Computed values

According to r²SCAN+SOC, LaCuPb (P6₃mc) (+0.75% biaxial strain in the (10-10) plane) has a density of electronic states g(E) within roughly 0.2 eV on either side of the Fermi level of 0.201 states/eV per atom.
At the DFT (PBEsol) level, CoNi3Se2S2 (Cmm2) shows a density of electronic states g(E) within roughly 0.2 eV on either side of the Fermi level of 0.744 states/eV per atom, a spin polarisation near the Fermi level of 27.77 % and a largest single-site spin moment (m_max) of 0.971 μ_B.
According to DFT (PBEsol), MgMoF₆ (P3̄1c) (+1.6% biaxial strain in the (0001) plane, other dimensions held) has a density of electronic states g(E) within roughly 0.4 eV on either side of the Fermi level of 0.513 states/eV per atom, a spin polarisation near the Fermi level of 100 %, a largest single-site spin moment (m_max) of 1.248 μ_B, an E_strain of 1.147 meV atom⁻¹ and a mean biaxial stress (tension positive) of 0.794 GPa.
According to DFT (PBEsol), K₂Mn₂STeSe (Cm) (remark: doubtful: the gap is so narrow that the bands may be inverted) has a conduction-band effective mass of 4.05 m₀.
At the DFT (PBEsol) level, CrS (P6₃/mmc) (-1.2% biaxial strain in the (0001) plane) shows an average volume per atom of 13.1 Å³/atom. Measurements on unstrained CrS (P63/mmc) find a volume of 14.81 Å³/atom (diffraction).
According to HSE06 hybrid DFT, RbLiH₂Br₂Cl₂ (C2) (-2.4% uniaxial strain along [010]) has a conduction-band effective mass of 0.43 m₀.
According to DFT (PBEsol), Fe4Co3 (I4/mmm) (at 8 GPa) has a unit cell dimension a of 2.766 Å, a cell length c of 19.42 Å, a density of 8.947 g cm⁻³, a mean nearest-neighbor separation of 2.396 Å, a shortest Co–X distance (X in the first shell) of 2.394 Å and a longest Co bond length in the first coordination shell of 2.399 Å.
At the DFT (PBEsol) level, AgCu2In5 (Cm) (-0.8% biaxial strain in the (001) plane) shows an E_strain of 0.742 meV atom⁻¹ and a mean biaxial stress (tension positive) of -0.764 GPa.